compound & space group & system & theory & calculated min. direct gap [eV] & experiment \\
\hline
tetragonal Li$_{2}$ZnOSe & P4/mmm, #123 & - & PBE+U & 0.397 & - \\
tetragonal SrCaZrTiO$_{6}$ & P4/n, #85 & under uniaxial strain of +2.4% in the [110] direction & DFT (PBE) & 2.698 & - \\
trigonal GeSi$_{7}$C$_{8}$ & P3m1, #156 & under uniaxial strain of -1% in the [0001] direction & rVV10 & 3.463 & - \\
KAg2PS4 & I-42m & at 6 GPa & GW (G0W0 from PBE) & 1.969 & - \\
orthorhombic NaLaHf$_{2}$O$_{6}$ & Cmmm, #65 & - & PBEsol+U & 3.294 & - \\
monoclinic In$_{2}$GaYN$_{4}$ & Pm, #6 & +2% [001] uniaxial strain, lateral dimensions fixed & GW (G0W0 from PBE) & 1.103 & - \\
Cs3KRb2Cl3Br3 & Cmm2, No. 35 & +2.4% biaxial strain in the (010) plane & HSE06@PBE & 5.246 & - \\
trigonal MgCd$_{2}$O$_{3}$ & P$\bar{3}$m1, #164 & - & GW (G0W0 from PBE) & 1.522 & - \\
tetragonal titanium dioxide & P4$_{2}$/nmc, #137 & fixed HfO$_{2}$ cell & GW (G0W0 from LDA) & 3.255 & unstrained TiO2 (anatase, I41/amd): smallest direct gap 3.5 eV \\
NaCl-type calcium selenide & - & - & GW (G0W0 from PBE) & 4.602 & smallest direct gap 4.9 eV (NaCl structure, 2 K, at X) \\
SnSiO4 & Cmmm & -1% uniaxial strain along [001] & r2SCAN meta-GGA & 2.631 & - \\
FeSi-type ruthenium monosilicide & P2$_{1}$3, #198 & - & HSE06 hybrid DFT & 0.862 & band gap 0.26 eV (electrical transport) \\
trigonal Al$_{2}$MoO$_{6}$ & P$\bar{3}$1m, #162 & - & HSE06@PBE & 3.926 & - \\
rhombohedral magnesium titanate & R3m, #160 & - & GW (G0W0 from PBE) & 4.346 & MgTiO3 (geikielite, R-3): band gap 3.7 eV \\
tetragonal Ba$_{2}$ZrTiO$_{6}$ & P4mm, #99 & - & MS2 & 2.804 & - \\
cubic pyrochlore yttrium pyrogermanate & - & under uniaxial strain of -1.2% in the [111] direction & PW91 & 3.513 & - \\